| formula | symmetry | system | experiment | theory | remark | result |
|---|---|---|---|---|---|---|
| LiTiPtTl | F$\bar{4}$3m, #216 | - | - | DFT-r2SCAN | - | volume 16.3 Å³ per atom |
| Ba$_{4}$Cd$_{2}$BiAsSb$_{2}$ | Pm, #6 | - | - | DFT-PBEsol | doubtful: the gap is so narrow that the bands may be inverted | m$_{e}$* 0.30 m0 |
| CaLa2SnO6 | R3 | - | - | PBEsol+D3(BJ) | - | orientationally averaged electronic relative permittivity ε$_{r}$,∞ 4.466; long-wavelength refractive index n$_{∞}$ averaged over polarisation directions 2.113; Δn (n$_{e}$ − n$_{o}$) -0.078 |
| MgLaNiSi$_{2}$ | I$\bar{4}$m2, #119 | - | - | DFT-r2SCAN | - | heat of formation -0.59 eV per atom |
| Zn$_{5}$S$_{2}$SeTe$_{2}$ | R3m, #160 | - | - | DFT-HSE06 | - | heat of formation -0.75 eV per atom |
| Ba$_{2}$LaTaO$_{6}$ | P2$_{1}$/c, #14 | - | - | DFT-PBEsol | - | lowest optical phonon frequency at Γ (imaginary shown as negative) 33.65 1/cm; orientationally averaged electronic relative permittivity ε$_{r}$,∞ 4.732; long-wavelength refractive index n$_{∞}$ averaged over polarisation directions 2.175 |
| SnGe$_{3}$S$_{8}$ | P1, #1 | - | - | DFT-PBEsol | - | calculated VBM–CBM gap 1.73 eV |
| Hf$_{3}$Zr$_{5}$Al$_{4}$ | Cm, #8 | - | - | DFT-r2SCAN | - | calculated VBM–CBM gap 0.00 eV |
| V$_{4}$GaSnC$_{2}$ | P$\bar{6}$m2, #187 | - | - | HSE12 | without LO-TO splitting | highest optical phonon frequency at Γ 684 1/cm |
| K$_{2}$AgI$_{2}$Br | Immm, #71 | - | - | PBEsol+D3(BJ) | - | calculated E$_{g}$ (direct) 2.118 eV |
| AlZn2KS4 | I-42m, No. 121 | - | - | DFT-r2SCAN | - | heat of formation -1.11 eV per atom |
| magnesium ditantalate | Amm2, #38 | - | MgTa2O6 (P42/mnm): optical gap = 4.28 eV (at an unstated temperature, from the absorption edge in transmission, on a single crystal) | r²SCAN+D3(BJ) | - | calculated E$_{g}$ (direct) 4.292 eV |
| Ge$_{13}$C | I$\bar{4}$m2, #119 | under biaxial strain of +1% in the (001) plane | - | DFT-r2SCAN | - | cell parameter a 3.944 angstrom; c 38.49 angstrom; theoretical density 5.304 g/cm³; mean nearest-neighbour distance 2.390 angstrom; distance from carbon to the closest atom in its first coordination shell 2.222 angstrom; maximum distance from C to its first-shell neighbors 2.222 angstrom |
| Mg4STeSe2 | #38 | - | - | HISS | - | calculated VBM–CBM gap 3.04 eV |
| wurtzite indium monoantimonide | - | shear strain of +4.5% between the [0001] and [1$\bar{1}$00] directions | - | DFT-r2SCAN | - | mean nearest-neighbour distance 2.828 angstrom; distance from antimony to the closest atom in its first coordination shell 2.826 angstrom; maximum distance from Sb to its first-shell neighbors 2.850 angstrom |
| Au$_{3}$Cd | Pm$\bar{3}$m, #221 | - | Au3Cd (P4/mmm): volume = 17.46 Å³/atom (diffraction) | optB88-vdW | - | volume 18.6 Å³ per atom |
| Ba2Nb2O7 | C2/m | +3% uniaxial strain along [010] | - | MACE-MPA-0 (machine-learned potential) | - | volume 21.3 Å³ per atom |
| zinc-blende beryllium monoxide | - | - | BeO (wurtzite, P63mc): band gap = 10.6 eV | DFT-HSE06 | - | calculated VBM–CBM gap 8.68 eV |
| Ag2ZnSnS4 | I-42m | - | a = 5.786, c = 10.829 Å (pirquitasite, stannite type); Ag2ZnSnS4 (pirquitasite, I-4): density = 4.822 g/cm³ (calculated from X-ray cell, X-ray diffraction) | DFT-r2SCAN | - | cell parameter a 5.481 angstrom; c 12.18 angstrom; theoretical density 4.791 g/cm³; mean nearest-neighbour distance 2.410 angstrom |
| BaZn$_{2}$Ni | R$\bar{3}$m, #166 | - | - | DFT-r2SCAN | - | electrical resistivity at 300 K 35.1 μΩ cm |
| LaPtP | P6$_{3}$/mmc, #194 | - | - | mBEEF | - | volume 20.8 Å³ per atom |
| Na2ZnGeSeS3 | Cm | - | - | DFT-PBEsol | - | lowest optical phonon frequency at Γ (imaginary shown as negative) 71.98 1/cm |
| Ti$_{4}$Ru$_{3}$Cu | Pmmm, #47 | lattice parameters set to Ti$_{4}$Co$_{3}$Cu values | - | TPSS | - | calculated VBM–CBM gap 0.00 eV |
| Ag$_{2}$MnSnSe$_{4}$ | I$\bar{4}$2m, #121 | - | - | DFT-r2SCAN | - | volume 27.1 Å³ per atom |